DFT results

At the r²SCAN level, C6 Ta5 Zr1 (P2/m) shows a density of states within about 0.4 eV of the Fermi level of 0.288 states/eV per atom. According to r2SCAN+rVV10, Ge substituting for Te in 2H-WTe2 (P63/mmc) (1 in 16) has a calculated widest gap near the Fermi level of 0.522 eV and a calculated gap between filled and empty levels of 0.522 eV. When WTe2 (1T' monolayer, Pmn21) is measured, the band gap is 0.06 eV (monolayer, film, ARPES). According to HSEsol, Pd3 V1 (Pm-3m) has a calculated band gap of 0.00 eV. At the HSE level, Ag2 Pt5 Rh2 (Imm2) shows a density of states within about 0.4 eV of the Fermi level of 0.908 states/eV per atom and an energy of mixing from Rh4Pt5 and Ag4Pt5 in the I4/mmm structure of 89.24 meV/atom. At the r²SCAN level, a neutral silver vacancy defect (Vac<sub>Ag</sub>) in Ag1 Cl6 Pd1 Tl2 (Fm-3m) (40-atom cell) shows a mean outward shift of the defect site's first shell of neighbours of 0.093 Å and a largest shift of a host atom of 0.115 Å. At the r²SCAN level, Li substituting for Na in Rb2NaInF6 (Fm-3m) (1 in 4) shows a lattice constant a of 8.598 Å, a mean distance from the doped site to its 6 nearest neighbours of 2.187 Å and a change in volume per atom of -2.103 %. According to GGA-PBEsol, the (010) face of Al1 Bi1 Ca2 O6 (P2<sub>1</sub>/c) (5.6 Å film) has a calculated smallest direct gap of 1.091 eV. At the PET-OMat-S (machine-learned potential) level, a platinum-on-gold substitution (Pt<sub>Au</sub>) in Au1 Ge1 La1 Zn2 (I4mm) (1 in 5) shows a substitution energy of -0.56 eV. According to HSE, the (100) face of S1 Te3 Zn4 (I-42m) (14.7 Å film) has a calculated band gap of 1.62 eV. At the HSE level, the (11-20) face of Ag4 Cu1 In1 (P3m1) (7.3 Å film) (remark: doubtful: it includes the strain energy of another functional's geometry) shows a surface energy of 0.68 J/m². At the GGA-PBEsol level, the (001) face of Hf1 O4 V1 (P2<sub>1</sub>/c) (14.6 Å film) shows a density of states within about 0.2 eV of the Fermi level of 0.376 states/eV per atom, a spin polarisation near the Fermi level of 99.99 % and a largest spin moment on one atom of 1.181 μB. According to r2SCAN+SOC, a niobium-on-titanium substitution (Nb<sub>Ti</sub>) in MAX-phase Ti<sub>2</sub>GaN (1 in 16) has a density of states within about 0.4 eV of the Fermi level of 0.415 states/eV per atom. At the r²SCAN level, the (110) face of Cl1 O2 Sb1 Sr1 (P2<sub>1</sub>/m) (10.5 Å film) shows an electron affinity of 2.64 eV. According to GGA-PBEsol, the (110) face of La2 O7 Ti2 (C2/m) (5.8 Å film) has a surface energy of 0.85 J/m². At the r²SCAN level, C33 O2 Si35 (P3) (far pair) shows a lattice constant a of 8.148 Å, a lattice constant c of 12.61 Å and a shortest distance between the two O atoms of 5.100 Å. At the r²SCAN level, Ta3Al2C (P4132) shows a lattice constant a of 7.059 Å. According to TM, Sc substituting for Nb in 1T-NbSe2 (P-3m1) (11.1% Sc) has a density of states within about 0.4 eV of the Fermi level of 0.523 states/eV per atom. According to r²SCAN, Co2 Pt1 W1 (I-4m2) has a density of states within about 0.2 eV of the Fermi level of 0.542 states/eV per atom, a mean Fermi velocity of 3.139 10⁵ m/s, a spin polarisation near the Fermi level of 18.32 % and a largest spin moment on one atom of 1.661 μB. At the PET-OMAD-S (machine-learned potential) level, Cu3 Si1 (Pm-3m) shows a volume of 11.5 Å³ per atom. According to PET-OMat-S (machine-learned potential), Ca4 In3 (R-3) has a shear modulus (Hill average) of 14.30 GPa, a Young's modulus (Hill average) of 37.23 GPa, an elastic constant C11 of 58.03 GPa, an elastic constant C12 of 21.46 GPa, an elastic constant C13 of 14.90 GPa and an elastic constant C33 of 63.53 GPa. According to vdW-DF-cx, Ir1 K2 O4 (C2/m) (remark: doubtful: differences from other cells or methods may come from unequal k-meshes, smearings or other settings) has a largest spin moment on one atom of 0.452 μB. At the HSE level, Al1 As4 In3 (Fmm2) shows a lattice constant a of 8.482 Å, a lattice constant b of 8.486 Å, a lattice constant c of 11.97 Å, a density of 5.173 g/cm³, a mean distance to the nearest neighbour of 2.535 Å and a mean distance from In to its 4 nearest neighbours of 2.639 Å. According to HSE06+D3, an atomically thin sheet of Hf4 S10 Sn1 (C2/m) (1 layer) has a mean distance to the nearest neighbour of 2.523 Å, a height between the outermost atoms of 3.127 Å, a lattice constant a of 3.621 Å and a lattice constant b of 31.50 Å. At the GGA-PBEsol level, K2HF (R-3m) shows a mean electron mass of 0.56 electron masses.